DFT results

Pd₃Te₂ (No. 155)
functional: DFT-LDA
V/N: 20.2 A^3/atom

CuPt7Sn8Te8 (P1)
functional: r²SCAN+rVV10
modulus of elasticity in shear: 54 GPa
E-modulus: 138 GPa

TaVB₂ (No. 63)
functional: r2SCAN meta-GGA
V/N: 10.1 A^3/atom

Rh6In3AsS4 (P2)
functional: HSE06 hybrid DFT
ρ_calc: 8.00 g/cc
energy above the convex hull of competing phases: 79 meV per atom

RuC₁₆S₇F₄₈ (No. 8)
functional: HSE06 hybrid DFT
calculated energy gap including spin-orbit interaction: 2.91 eV

TiSnWO₇ (No. 14)
functional: HSE06 hybrid DFT
calculated bandgap energy: 2.94 eV

Nb₁₁RuSi₂₄ (No. 21), Ru in dilute solid solution
functional: DFT (PBEsol)
enthalpy of solution of the dopant: -1.23 eV
dopant ΔH_sol at saturation: 0.61 eV
impurity relaxation volume Ω_rel: -5.7 Å^3
Eb (solute–vacancy): 0.31 eV

Cu₃AuO₄ (No. 10)
functional: r2SCAN meta-GGA
ρ_calc: 7.96 g/cc
energy above the convex hull of competing phases: 79 meV per atom
cohesion energy: 3.86 eV per atom
total density of states (TDOS) at EF: 0.03 per eV per atom

PrEr3S6 (P21/m)
functional: r2SCAN meta-GGA
compression modulus: 80 GPa

KZr2TaON3 (R3m)
functional: DFT (PBEsol)
calculated bandgap energy: 0.00 eV

KLaS₂ (No. 166)
functional: r²SCAN+rVV10
ΔHf: -2.21 eV per atom

NaTi2N3 (P-3m1)
functional: r2SCAN meta-GGA
compression modulus: 168 GPa

CuAt (No. 216)
functional: r²SCAN+rVV10
modulus of elasticity in shear: 13 GPa
E-modulus: 35 GPa

DyAsTe (No. 129), face: (0 0 1)
functional: r2SCAN meta-GGA
weighted surface energy γ̄ (Wulff shape): 0.39 J/m2
area fraction of the dominant facet family in the Wulff shape: 50 %
ECS flatness: 2.45
elongation of the equilibrium crystal habit: 1
Wulff shape sphericity Ψ: 0.78
formation energy at a particle size of 5 nm: -1.226 eV per atom

Mo10Ru15Ir14Zn21 (C2/m)
functional: r2SCAN meta-GGA
modulus of elasticity in shear: 104 GPa
E-modulus: 271 GPa

corundum-type Ti₂O₃ (No. 167), (01-12) surface plane
functional: r2SCAN meta-GGA
electron work function: 2.92 eV
measured: Ti2O3 (R-3c): work function = 3.9 eV (single crystal, (10-12) face, UHV cleaved)

Pt₁₉Ag₆Au₅B₄ (No. 6), (001) surface plane
functional: RPBE
remark: on the PtAg4Au side of (001), next to Pt
RPBE activation energy for CH₄ dissociation from the gas phase: 1.09 eV
ETS for CH₄ dissociation in RPBE: 1.09 eV
final-state energy EFS for CH₄ dissociation (adjacent fragments, RPBE): 0.81 eV

BaCaU₂Pt₄ (No. 13)
functional: r2SCAN meta-GGA
net magnetic moment μ: 0.00 μB/atom

Ta₂Co₂AlGe (No. 115), (001) surface plane
functional: r2SCAN meta-GGA
specific surface energy: 2.32 J/m2

SrSO₄ (No. 63)
functional: HSEsol
calculated minimum direct band gap: 8.09 eV
ρ_calc: 3.57 g/cc
energy above the convex hull of competing phases: -310 meV per atom
measured: SrSO4 (phase not stated): density = 3.96 g/cm³ (orthorhombic)

NaLiCu₄Sn₂ (No. 164)
functional: r²SCAN+rVV10
V/N: 18.4 A^3/atom

Cs2Al4SiP6 (P-4m2)
functional: r2SCAN meta-GGA
V/N: 24.1 A^3/atom

ScZr₂₃N₃₂ (No. 6), (100) surface plane, slab: large
functional: learned potential, on a structure that it relaxed and DFT didn't
E_ads(O) from an ML potential on its own relaxed geometry without DFT relaxation: 1.11 eV

NiTi₁₁O₂₄ (No. 71)
functional: r²SCANh
V/N: 10.2 A^3/atom

Ti₄Fe₆CoAl (No. 164)
functional: r2SCAN meta-GGA
V/N: 13.3 A^3/atom

Pt₁₁Ge₆ (No. 115)
functional: r2SCAN meta-GGA
compression modulus: 180 GPa

wurtzite MnO (P63mc)
functional: r2SCAN meta-GGA
ΔHf: -1.90 eV per atom
measured: MnO (Fm-3m): formation enthalpy = -385.2 kJ/mol (powder, tabulated thermochemical value)

Mn₁₁AuSe₁₂ (No. 12)
functional: r²SCANh
ΔHf: -0.94 eV per atom

CaMgAl₂Sn₂N₆ (No. 8)
functional: derived from HSE06, and from the study of doping limits (r²SCAN, against HSE06's band edges)
doping-limit window width: 0.71 eV

C15 Laves phase BaPd₂ (No. 227)
functional: r2SCAN meta-GGA
modulus of elasticity in shear: 26 GPa
E-modulus: 71 GPa

Sr₄Nd₄Ga₃AlO₁₆ (No. 5), (001) surface plane, against: CdTe
functional: r2SCAN meta-GGA
remark: 4f levels left out
IE (semilocal DFT): 4.46 eV
E_vac − E_CBM (semilocal DFT): 0.38 eV

Gd₂W₄O₁₅ (No. 14), (100) surface plane
functional: r2SCAN meta-GGA
IP: 7.98 eV